First-principles data

Calculations on tetragonal LaNi2SnGe (lanthanum nickel tin germanide) (space group #107) with DFT (PBE) yield a unit-cell parameter a of 4.342 Å, a lattice parameter c of 10.29 Å, a mass density of 7.667 g/cm3 and a nearest-neighbor distance averaged over all atoms of 2.585 Å.
Calculations on half-Heusler MgPtSb (space group #216) with AM05 yield a lowest zone-center optical phonon frequency (negative if imaginary) of 137.0 1/cm.
With DFT (PBEsol), we obtain for MoSi2-type Hf2Cu (space group I4/mmm) an electronic DOS in a window of about ±0.2 eV centered on the Fermi energy of 0.526 states/eV per atom and an average electron speed at the Fermi level of 4.003 10⁵ m/s.
With DFT (PBEsol), we obtain for tetragonal SrLaGaO4 (strontium lanthanum gallium oxide) (space group #107) (ε_biax = -1.5% in the (100) plane) a lattice parameter c of 12.30 Å, a mass density of 6.608 g/cm3, a nearest-neighbor distance averaged over all atoms of 2.080 Å, a shortest O nearest-neighbour distance of 1.896 Å, a maximum first-shell bond length around oxygen of 2.375 Å and a strain along the (100) plane normal of 1.277 %. As measured, unstrained SrLaGaO4 (K2NiF4 type, I4/mmm) has a density of 6.388 g/cm³.
With PBEsol+D3(BJ), we obtain for trigonal GaAl2As3 (gallium aluminum arsenide) (space group #156) a calculated minimum vertical band gap of 1.182 eV.
Calculations on Ba3Si2 (space group P43212) with PBE+D3(BJ) yield an enthalpy of formation of -0.36 eV per atom.
Calculations on cubic TiGe (titanium germanide) (space group #216) with HSEsol yield a calculated minimum vertical band gap of 0.710 eV.
With DFT (PBE), we obtain for GeAs2STe3 (space group Imm2) an atomic volume of 27.9 Å3/atom.
Calculations on α-WB (space group I41/amd) (-1% uniaxial strain along [110]) with r2SCAN meta-GGA (remark: doubtful: the average over energy may be far from the value at the Fermi level itself, and can even change the other way) yield an electronic DOS in a window of about ±0.2 eV centered on the Fermi energy of 0.285 states/eV per atom.
Calculations on Ge3Si5 (space group P3m1) (-0.5% biaxial strain in the (0001) plane) with PET-MAD-S 1.6 (machine-learned potential) (remark: without LO-TO splitting) yield an ω_max(Γ) of 490 1/cm.
Calculations on a free-standing 2D crystal of GeSSe (biaxially strained in plane by +1.5%) with LAK (remark: doubtful) yield an ionization potential (IP) of 6.73 eV.
With DFT (PBEsol), we obtain for NiCu2AuSn2 (space group I4mm) an electronic DOS in a window of about ±0.2 eV centered on the Fermi energy of 0.342 states/eV per atom, an orientationally averaged unscreened plasma frequency of 6.311 eV, an intraband plasma frequency ωp (E ∥ ab) of 7.032 eV, an ωp ∥ c of 4.535 eV, a ρ × λ (directional average) of 10.57 10⁻¹⁶ Ω m² and a basal-plane ρλ of 8.746 10⁻¹⁶ Ω m².
With DFT-LDA, we obtain for monoclinic Ge9Sn2Si (space group #8) (+1.5% [001] uniaxial strain) a maximum first-shell bond length around tin of 2.610 Å and a mean lateral strain ε_lat of -0.344 %.
With DFT (PBEsol), we obtain for tetragonal YSc2AlN4 (yttrium scandium aluminum nitride) (space group #139) (+2% [100] uniaxial strain) an atomic volume of 11.6 Å3/atom.
Calculations on a free-standing 2D crystal of In6Se5S with DFT (PBEsol) yield an ionization potential (IP) of 6.08 eV.
Calculations on cubic ordered SrSe0.25S0.75 (space group #221) with DFT (PBEsol) yield a lowest zone-center optical phonon frequency (negative if imaginary) of 75.09 1/cm, an average ε∞ of 5.004, a static refractive index n(0) averaged over directions of 2.237 and a ne − no of 0.000.
Calculations on tetragonal PdNiSi2 (palladium nickel silicide) (space group #99) (under 1.5 GPa) with optB88-vdW yield an electronic DOS in a window of about ±0.2 eV centered on the Fermi energy of 0.279 states/eV per atom and an average electron speed at the Fermi level of 6.503 10⁵ m/s.
Calculations on orthorhombic K3SbAs2Cl2 (space group #42) (under 3 GPa) with DFT (PBEsol) yield a mass density of 3.727 g/cm3, a nearest-neighbor distance averaged over all atoms of 2.802 Å and a d_avg (K site to first-shell neighbours) of 3.156 Å.
Calculations on ε-NbN (space group #194) with PET-OMAD-S (machine-learned potential) yield an atomic volume of 10.6 Å3/atom. Measurements on NbN (Fm-3m) find a volume of 10.50 Å³/atom (diffraction).
With DFT-LDA, we obtain for orthorhombic InGaPAs (space group #25) an atomic volume of 23.4 Å3/atom.
With DFT-LDA, we obtain for tetragonal TiVO4 (titanium vanadium oxide) (space group #119) (ε_biax = -0.75% in the (001) plane) an atomic volume of 10.6 Å3/atom.
With r2SCAN meta-GGA, we obtain for orthorhombic Ca3GeSe4 (space group #47) a hole effective mass (harmonic mean over directions) of 0.440 mₑ.
With PET-MAD-S 1.6 (machine-learned potential), we obtain for orthorhombic Si2CGe (space group #31) (+1.5% (001) biaxial strain, out-of-plane dimension fixed) an E_strained − E_unstrained of 6.552 meV per atom and a mean in-plane stress (negative in compression) of 4.559 GPa.
With r²SCAN+rVV10, we obtain for Ni2As2S3Se3 (space group R3) (on the lattice of Ni2P2S3Se3) an electronic DOS in a window of about ±0.2 eV centered on the Fermi energy of 0.711 states/eV per atom.